Sn4SeTe3 in R-3m, #166 by DFT-PBE => formation energy -0.32 eV per atom
Sn2STe, ultrathin sheet, under an in-plane biaxial strain of +2% by DFT-PBEsol => calculated smallest direct gap 0.743 eV
WMoZn6N8 in Pm, #6, (010) in-plane biaxial strain of +1.5% by DFT-PBEsol => volume 12.2 Å³ per atom
Ti2WAl5 in Pmm2, +2% biaxial strain in the (001) plane by DFT-PBE => density of states within about 0.2 eV of the Fermi level 0.555 states/eV per atom
Cu2O in Pn-3m, #224, +1.5% uniaxial deformation along [111] by DFT-PBEsol => lattice constant a 4.233 Å, density 6.268 g/cm³, mean distance to the nearest neighbour 1.833 Å, shortest distance from O to its first shell of neighbours 1.833 Å, longest distance from O to its first shell of neighbours 1.835 Å, mean transverse strain -0.731 % [lab value: unstrained Cu2O (cubic, Pn-3m): a = 4.26 Å, density = 6 g/cm³ (298 K)]
Pt3TeSSe4, ultrathin sheet, uniaxial ε = -0.8% along the shortest lattice translation by SCAN (remark: doubtful) => electron affinity 4.57 eV
NbLaO4 in P-4m2, #115 by DFT-PBE => volume 12.8 Å³ per atom [lab value: NbLaO4 (C2/c): volume = 13.85 Å³/atom (diffraction)]
Pt3CoSi4 in I4mm, #107 by DFT-PBE => formation energy -0.55 eV per atom
Na2S in P6_3/mmc, #194 by DFT (LDA) => calculated band gap 1.73 eV
InGa5Al2Sb8 in Cm by DFT-PBEsol => volume 29.5 Å³ per atom
CoBe3O4 in Amm2, #38 by HSEsol (remark: not the ground state) => calculated band gap 3.47 eV
GeS in R3m, #160, -2% uniaxial deformation along [0001] by MACE-MPA-0 (machine-learned potential) => volume 20.8 Å³ per atom [lab value: unstrained GeS (Pnma): volume = 20.48 Å³/atom (diffraction)]
Ga2NSb in P-4m2, #115 by DFT-HSE06 => calculated band gap 0.00 eV
Ba2TiMnO6 in P4/mmm, on the lattice of Ba2ZrMnO6 by DFT-HSE06 => largest spin moment on one atom 3.089 μB
Al3As2Sb in P3m1, #156 by DFT-PBE => mean electron effective mass 0.09 electron masses
In3Sc2YN6 in Imm2, #44 by DFT (LDA) (remark: doubtful: it includes the strain energy of another functional's geometry) => energy relative to the P4mm order with 40% unlike pairs -0.636 meV/atom